Ag4Pb2Se3S3 [Cm], 1 + 1 superlattice; DFT-PBEsol; volume: 26.1 Å³/atom
monoclinic GeO4Ti [No. 4], 4 + 4 superlattice; DFT-HSE06; volume: 18.8 Å³/atom
rhombohedral SSeTi [No. 160], 2 + 2 superlattice; r2SCAN+rVV10; volume: 20.9 Å³/atom
tetragonal GeNi2Pd2Si [No. 99], 1 + 1 superlattice; DFT-r2SCAN; volume: 14.3 Å³/atom
orthorhombic silver aluminium diselenide (AgAlSe2) [No. 31]; DFT-r2SCAN; volume: 24.8 Å³/atom; vs experiment: AgAlSe2 (I-42d): volume 23.83 Å³/atom (diffraction)
W2Ag2CuAl3 [P4mm]; PET-MAD-S 1.6 (machine-learned potential); volume: 15.1 Å³/atom
Pd2NiPtSi2 [Pmm2], 3 + 3 superlattice; DFT-HSE06; volume: 13.7 Å³/atom
hexagonal strontium monoxide (SrO) [No. 194]; PET-OMAD-S (machine-learned potential); volume: 16.5 Å³/atom; vs experiment: SrO (Fm-3m): volume 17.18 Å³/atom (diffraction)
cubic ordered Nb3Te0.5S0.5 [No. 210], 2 + 2 superlattice; r2SCAN+SOC; volume: 17.2 Å³/atom
monoclinic Hf8MoV [No. 10], 1 + 1 superlattice; DFT-r2SCAN; volume: 20.8 Å³/atom
Mg2Ag2AsP [P4mm], 1 + 1 superlattice; r2SCAN0; volume: 18.1 Å³/atom
triclinic Ca3S4SeSr3Te [No. 1], 1 + 1 superlattice; DFT-PBEsol; volume: 26.5 Å³/atom
cubic elemental manganese (Mn) [No. 229]; MEAM (force field); volume: 12.5 Å³/atom; vs experiment: Mn (I-43m): volume 12.20 Å³/atom (diffraction)
hexagonal N2NbSc [No. 194]; DFT-PBEsol; volume: 10.6 Å³/atom
orthorhombic BiGeHgSb [No. 24], 1 + 1 superlattice; DFT-r2SCAN; volume: 33.2 Å³/atom
HfZr2N [Cmc21]; SevenNet-0 (machine-learned potential); volume: 18.3 Å³/atom
trigonal CoIr4NiSi4 [No. 164], 1 + 1 superlattice; DFT-HSE06; volume: 13.2 Å³/atom
MoSi2-type Ti2Zn; PET-MAD-S 1.6 (machine-learned potential); volume: 16.2 Å³/atom
Ag2SiSSe2 [Cmc21]; DFT-r2SCAN; volume: 23.3 Å³/atom
orthorhombic Pt3Rb2Se4 [No. 69]; DFT-r2SCAN; volume: 27.9 Å³/atom
triclinic P2Ru2SSe [No. 2], 4 + 4 superlattice; DFT-PBEsol; volume: 15.4 Å³/atom
tetragonal Cd2Nb4TiZr [No. 115], 1 + 1 superlattice; DFT-HSE06; volume: 18.7 Å³/atom
orthorhombic AlBBi4In4P2 [No. 21], 1 + 1 superlattice; DFT (LDA); volume: 28.8 Å³/atom
monoclinic AlAs4GaIn2 [No. 8]; DFT-PBEsol; volume: 25.4 Å³/atom